CdHgMg4S4Se2 (Pm) | DFT (LDA) (remark: doubtful: it includes the strain energy of another functional's geometry) | E<sub>f</sub> -1.1 eV atom⁻¹
Mg-Ir-Ag-In compound MgIrAgIn (#216), (110) slab, t<sub>film</sub> = 9.1 Å | DFT (LDA) | WF 4.6 eV
AgRa2ReS2O4 (No. 139) | DFT (r2SCAN) | mass per unit volume 7.272 g/cm^3 | average nearest-neighbor distance 2.284 angstrom | unit-cell edge length a 6.425 angstrom | c lattice constant 9.673 angstrom | mean nearest-neighbour (NN) separation for oxygen 1.851 angstrom | mean nearest-neighbour (NN) separation for sulfur 2.386 angstrom
Sc-Zr compound Sc<sub>3</sub>Zr (#187), (11-20) slab, t<sub>film</sub> = 8.1 Å | DFT (LDA) (remark: doubtful: it includes the strain energy of another functional's geometry) | specific surface energy 1.5 J m⁻²
Zr5Zn (P4/mmm), (110) surface, 6.7 Å film | DFT (PBEsol) | DOS within ~0.2 eV of E<sub>F</sub> 1.426 states/eV per atom
BaCa2P2 (P-3m1), (10-11) surface, 14.5 Å film | HISS | electron affinity χ 1.4 eV
NaSbSe<sub>2</sub> (#12) | LAK | median optical transition energy 3.640 eV
BaHBrCl (#6) | PET-MAD-S 1.6 (machine-learned potential) | bulk modulus 29 GPa
Y-In-Al compound Y<sub>5</sub>InAl<sub>4</sub> (#123), (110) slab, t<sub>film</sub> = 10.1 Å | hybrid DFT (HSE06) | calculated band gap 0.0 eV
LiLa2RuO6 (C2/m) | PBEsol+SOC (remark: not the ground state; doubtful: the moment doesn't fit the electron count, so bands are partly filled on this k-mesh) | maximum local spin moment 1.877 Bohr magnetons | max. abs. orbital moment on a single atom 0.024 Bohr magnetons; vs lab value: LiLa2RuO6 (P21/c): ordered moment = 2.2 μB (for Ru, give or take 0.2, by neutron diffraction)
chalcopyrite AgGaTe<sub>2</sub>, Ge<sub>Te</sub> center, substitution level 1/16 | DFT (LDA) | calculated energy gap between occupied and unoccupied states 0.159 eV
Zr<sub>5</sub>Se<sub>3</sub>S (#8) | DFT (PBEsol) | E<sub>f</sub> -1.3 eV atom⁻¹